DFT results

Formula; Symmetry; Case; Method; Remark; Calculated smallest direct gap [eV]; experiment
GaScBN3; P3m1, trigonal; -; PBEsol0; -; 4.580; -
Mg2Cd2Se3Te; Cm, monoclinic; -; HSE06@PBE; -; 1.732; -
Zr4Se3S5; Cm, monoclinic; -; PBEsol+D3(BJ)-ATM; doubtful: the gap is so narrow that the bands may be crossed or inverted; 0.329; -
cubic BaZrO3; -; +2% biaxial strain in the (111) plane; PBE; -; 3.124; unstrained BaZrO3 (cubic perovskite, Pm-3m): smallest direct gap 4.89 eV (UV-visible transmittance)
cristobalite-like GeSe2; I-42d, tetragonal; -; LDA; -; 1.410; GeSe2 (P21/c): band gap 2.5 eV (crystalline)
W2MoS5Se; -; two-dimensional (2D) nanosheet, +1% uniaxial strain along a shortest lattice vector; HSE06@PBE; -; 2.233; -
LaLuAl2O6; R32, rhombohedral; -; HSE06@PBE; doubtful; 7.126; -
Mo4S3Se3Te2; P3m1, trigonal; -; HSE06; -; 1.139; -
GaAl2P3; P3m1, trigonal; -2.4% biaxial strain in the (0001) plane; LDA; -; 2.308; -
CsLuC2O6; C2/c, monoclinic; at 5 GPa; HSE06@PBE; -; 6.645; -
HfTiO4; P4/mmm; on the lattice of HfZrO4; LDA; -; 1.230; -
InGaAl2O6; Cm, monoclinic; -; HSE06@PBE; -; 4.488; -
InAlO3; P63/mmc, hexagonal; -; PBEsol; -; 2.659; -
SnGeO4; Pmn21, orthorhombic; -1% uniaxial strain along [100]; PW91; -; 0.867; -
KLiTa2O6; R3; -; PBE0@PBE; -; 5.148; -
Y2Sc4InN7; Cm; -2.25% uniaxial strain along [100]; LDA; -; 0.873; -